Calculated properties

Crystal  Symmetry  System  Theory  Result  measured
CuCrO2  C2/m  +0.5% biaxial strain in the (001) plane  DFT (PBEsol)  lattice constant a 4.955 Å; lattice constant b 2.973 Å; lattice constant c 5.948 Å; density 5.795 g/cm³; mean distance to the nearest neighbour 1.872 Å; shortest distance from Cu to its first shell of neighbours 1.838 Å  -
SrRuO3  I4/mcm  -  DFT (PBEsol)  lattice constant a 5.483 Å; lattice constant c 7.911 Å; density 6.610 g/cm³; mean distance to the nearest neighbour 2.085 Å; shortest distance from O to its first shell of neighbours 1.973 Å; longest distance from O to its first shell of neighbours 1.978 Å  SrRuO3 (orthorhombic, Pnma): density 6.484 g/cm³
Sr<sub>2</sub>CuO<sub>3</sub>  Immm, no. 71  biaxially strained by -1.6% in the (001) plane  DFT (PBE)  lattice constant a 3.495 Å; lattice constant b 3.914 Å; lattice constant c 12.84 Å; density 5.423 g/cm³; mean distance to the nearest neighbour 2.163 Å; shortest distance from Cu to its first shell of neighbours 1.957 Å  Sr2CuO3 (Immm): a = 3.496 Å (X-ray powder diffraction, on the paper's own axes)
hexagonal perovskite CsMgCl<sub>3</sub>  -  biaxially strained by +0.5% in the (0001) plane  DFT (PBE)  lattice constant a 7.484 Å; lattice constant c 6.254 Å; density 2.885 g/cm³; mean distance to the nearest neighbour 2.765 Å; shortest distance from Cs to its first shell of neighbours 3.747 Å; longest distance from Cs to its first shell of neighbours 3.909 Å  unstrained CsMgCl3 (P63/mmc): a = 7.26, c = 6.18 Å (single crystal, single-crystal X-ray diffraction); unstrained CsMgCl3 (hexagonal, CsNiCl3 type, P63/mmc): density 3.07 g/cm³ (single crystal, directly measured density)
monoclinic Ba<sub>2</sub>BiTaO<sub>6</sub>  -  biaxially strained by -0.5% in the (100) plane  DFT (PBEsol)  lattice constant a 10.43 Å; lattice constant b 5.996 Å; lattice constant c 6.073 Å; density 8.115 g/cm³; mean distance to the nearest neighbour 2.164 Å; shortest distance from Bi to its first shell of neighbours 2.323 Å  -
HfW<sub>2</sub>MoN<sub>4</sub>  P-6m2, no. 187  uniaxial strain ∥ [0001]: +0.5%  DFT (PBEsol)  lattice constant a 2.869 Å; lattice constant c 11.61 Å; density 14.01 g/cm³; mean distance to the nearest neighbour 2.171 Å; shortest distance from Hf to its first shell of neighbours 2.271 Å; longest distance from Hf to its first shell of neighbours 2.271 Å  -
MnCoF<sub>4</sub>  Cmmm, no. 65  uniaxial strain ∥ [100]: +1.6%  DFT (PBEsol)  lattice constant a 6.814 Å; lattice constant b 6.713 Å; lattice constant c 3.184 Å; density 4.329 g/cm³; mean distance to the nearest neighbour 2.038 Å; shortest distance from F to its first shell of neighbours 2.022 Å  -
Mn<sub>2</sub>AlB<sub>2</sub> MAB phase  Cmmm, no. 65  uniaxial strain ∥ [100]: -1.2%  DFT (PBE)  lattice constant a 2.858 Å; lattice constant b 11.14 Å; lattice constant c 2.837 Å; density 5.826 g/cm³; mean distance to the nearest neighbour 2.002 Å; shortest distance from B to its first shell of neighbours 1.739 Å  Mn2AlB2 (Cmmm): a = 2.92, b = 11.061, c = 2.896 Å (powder XRD, on the paper's own axes)